formula, space group, case, theory, remark, result, lab value
monoclinic Ga2Al4N3As3, Cm, -, DFT-LDA, -, average volume per atom 15.7 Å³/atom, -
tetragonal Li2AuCu3, P4/mmm, same cell size and shape as Pd2AuCu3, optPBE-vdW, -, lowest ω_opt(Γ) (< 0 if imaginary) 75.68 cm⁻¹, -
orthorhombic dimercury diiodide (HgI), Cmme, -, rVV10, -, crystallographic density Dx 7.230 g/cm^3; mean nearest-neighbor separation 2.992 Å; a-axis lattice constant 5.741 Å; length of lattice vector b 6.897 Å; lattice parameter c 7.598 Å; average nearest-neighbor distance at the 6-coordinate Hg site 3.144 Å, "HgI (tetragonal, I4/mmm): density = 7.7 g/cm³"
tetragonal CeCoGe3, I4mm, [100] axis strained uniaxially by -0.5%, DFT (PBEsol), without LO-TO splitting, ω_max(Γ) 316 cm⁻¹, -
tetragonal CaHfN2, P4/nmm, -, DSH, -, calculated bandgap energy 3.20 eV, -
orthorhombic KNa2ZnH5, Immm, (001) plane strained biaxially by -1.5%, DFT (PBEsol), -, lowest ω_opt(Γ) (< 0 if imaginary) 86.92 cm⁻¹; average electronic part of the relative permittivity 4.507; isotropically averaged refractive index n(λ → ∞) 2.123, -
monoclinic Mg2HfTaN4, P2/m, -, SevenNet-0 (machine-learned potential), -, enthalpy of formation -1.29 eV atom⁻¹, -
rhombohedral CdZn4Se2Te3, R3m, -, r2SCAN+D4, -, me* 0.11 m_0, -
cubic MgCdIn, F-43m, -, optB88-vdW, -, N(E) within ~0.4 eV of EF 0.381 states/eV per atom, -
hcp Ba, P63/mmc, -, r2SCAN-L, -, calculated bandgap energy 0.00 eV, "Ba (bcc, Im-3m): band gap = 0 eV (a metal, no gap)"
rhombohedral ordered Mg0.5Zn0.5Se, R3m, (0001) plane strained biaxially by -2.4%, PBEsol+U, -, calculated bandgap energy 1.89 eV, -
hexagonal SrNiP, P-6m2, same cell size and shape as SrPtP, PBEsol+DMFT, -, largest local d moment surviving at long times in the paramagnet 0.242 Bohr magnetons; largest instantaneous d-shell magnetic moment 0.984 Bohr magnetons; mass enhancement factor 1.782, -
monoclinic Th4SiGe3Se4, C2/m, -, MACE-MPA-0 (machine-learned potential), -, bulk modulus B 91 GPa, -
rhombohedral ordered CdSe0.5Te0.5, R3m, [0001] axis strained uniaxially by -1%, r2SCAN meta-GGA, -, mean strain normal to the load axis 0.303 %, -
cubic Fe2Pt, Fd-3m, -, EAM (force field), without LO-TO splitting, ω_max(Γ) 503 cm⁻¹, -
TeSe2, C2, -1% uniaxial strain along [010], HSE06+D3, -, longest Se–X distance (X = first-shell neighbor) 2.565 Å; mean strain normal to the load axis 0.252 %, -
monoclinic CsKScBiSe4, P2/m, -, r2SCAN+D3(BJ), without LO-TO splitting, ω_max(Γ) 237 cm⁻¹, -
orthorhombic TiNbCN, Pmm2, -, MACE-MPA-0 (machine-learned potential), -, "isotropic shear modulus μ (Hill approximation) 87.34 GPa; modulus of elasticity (Hill average) 236.9 GPa; Hill-averaged Poisson ratio 0.356; speed of sound (longitudinal, polycrystalline) 7.833 km/s; polycrystalline transverse sound velocity 3.702 km/s; Debye temperature from elastic constants 560.0 K", "TiNbCN (alloy, Fm-3m): Young's modulus = 460 GPa (sound velocity), Poisson's ratio = 0.22 (sound velocity)"
tetragonal NiPtAl2, P4/mmm, [001] axis strained uniaxially by +1.6%, HSE06 hybrid DFT, -, "N(E) within ~0.2 eV of EF 0.326 states/eV per atom; mean Fermi speed 8.452 10⁵ m/s; ΔE vs. the undeformed cell 1.178 meV atom⁻¹; uniaxial stress (+ tensile, − compressive) 1.470 GPa", -
ScYPtGa, Amm2, -, PET-OMAD-S (machine-learned potential), -, average volume per atom 20.5 Å³/atom, -
orthorhombic RhCu5, Cmmm, +5.4% shear deformation between [100] and [001], OFR2, -, N(E) within ~0.2 eV of EF 0.471 states/eV per atom; ΔE vs. the undeformed cell 9.792 meV atom⁻¹; tangential stress 4.785 GPa, -
tetragonal IrNi, P4/mmm, -, optB86b-vdW, -, average volume per atom 12.6 Å³/atom, -
orthorhombic In2TlAl2Sb5, Imm2, -, r2SCAN meta-GGA, -, calculated smallest direct gap 0.237 eV, -
cubic TaRuPt4, F-43m, -, r2SCAN meta-GGA, -, "C44 132.8 GPa; maximum local spin moment 1.752 Bohr magnetons; Hill-averaged Poisson ratio 0.303; speed of sound (longitudinal, polycrystalline) 4.740 km/s; polycrystalline transverse sound velocity 2.518 km/s; Debye temperature from elastic constants 331.6 K", -
orthorhombic HfNi5, Cmmm, (100) plane strained biaxially by -1.5%, HISS, -, calculated bandgap energy 0.00 eV, -
rhombohedral In2Al3As4Bi, R3m, -, TPSS, -, calculated bandgap energy 0.00 eV, -
Au3Ag2, C2/m, "+2.4% biaxial strain in the (001) plane, other dimensions held", HSE06 hybrid DFT, -, N(E) within ~0.2 eV of EF 0.223 states/eV per atom; ΔE vs. the undeformed cell 14.81 meV atom⁻¹; mean in-plane stress (negative in compression) 5.261 GPa, -
InScGaAl2N5, Cm, -, HSE06 hybrid DFT, -, average volume per atom 12.2 Å³/atom, -
orthorhombic MgScInGa, Pmmm, -, HSE12s, without LO-TO splitting, ω_max(Γ) 284 cm⁻¹, -
tetragonal K2CdSnS4, I-42m, under 4.5 GPa pressure, r2SCAN meta-GGA, -, average volume per atom 22.7 Å³/atom, -
V2Ag2C, R-3m, -, rMS-RPBEl, -, N(E) within ~0.2 eV of EF 0.737 states/eV per atom, -
tetragonal BeZnGe2As4, I-4, -, HSE06 hybrid DFT, -, "frequency of the highest optical mode at Γ in the computed cell 516.2 cm⁻¹; energy of mixing ΔE_mix (reference states: ZnGeAs2 and BeGeAs2, both in space group I-42d) 11.77 meV atom⁻¹", -